compound, space group, system, theory, remark, calculated band gap [eV], measured
C5P4, R3c, at 1.5 GPa, B3LYP, -, 3.42, -
CoRuPd₂Si₂, No. 115, -, r2SCAN, -, 0.00, -
InSiTe₃, No. 162, under uniaxial strain of -0.8% in the [11̄00] direction, HSE06+D3, -, 1.02, -
Sn5S2SeTe2, C2/m, -, HSE06, -, 0.00, -
BaHOBr, No. 156, -, DSH, -, 7.03, -
K5AuIBr3, Cm, -, HSE06, -, 3.97, -
Li₆SbO₅I, No. 216, -, DD-r2SCANH, -, 5.26, -
SnGeSiO₆, No. 149, "(0001) biaxial strain, ε = -1.5%", optB88-vdW, -, 2.13, -
Mg2Cd3S4Se, Imm2, +0.75% biaxial strain in the (001) plane, PBEsol, -, 1.59, -
Ti₃C₂N, No. 164, lattice fixed to that of Zr₃C₂N, HSEsol+SOC, -, 0.00, -
rutile tin dioxide, No. 136, under uniaxial strain of +3.6% in the [001] direction, QSGW, -, 3.61, unstrained SnO2 (P42/mnm): band gap = 3.6 eV (bulk)
aluminum arsenide, No. 136, -, M11, -, 6.12, AlAs (F-43m): band gap = 2.16 eV (298 K)
ordered In₀.₈Ga₀.₂P₀.₆Sb₀.₄, No. 160, -, r2SCANh+SOC, -, 0.28, -
MgPtPdSi, No. 47, lattice fixed to that of MgPtPdGe, r2SCAN, -, 0.00, -
Y₂TiIn₂, No. 71, lattice fixed to that of Y₂ScIn₂, TM, -, 0.00, -
HfTaTi₂N₄, No. 139, -, WC, -, 0.00, -
MnAuNi, I4mm, -, HSE06, not the ground state, 0.00, -
Ba₂AuBi, No. 225, lattice fixed to that of Ba₂AuSb, vdW-DF2, -, 0.60, -
LiAgIn2S4, I-4, on the lattice of LiAgGa2S4, TASK, -, 2.89, -
CaLaPd₂As₂, No. 164, under uniaxial strain of +2.4% in the [112̄0] direction, r2SCAN, -, 0.00, -
WV2C2, R-3m, on the lattice of TiV2C2, HSE06, -, 0.00, -
Ti₂Mo₂C₃, No. 12, "(001) biaxial strain, ε = +1.5%", PBEsol, -, 0.00, -
B2 cesium iodide, -, -, WC, doubtful: the result may owe much to the strain of another method's geometry, 3.64, band gap = 6.4 eV (host lattice of activated phosphor)
scheelite-type calcium molybdate, No. 88, -, vdW-DF3-opt2, -, 3.30, "band gap = 4.5 eV (tetragonal scheelite, single crystal, optical absorption)"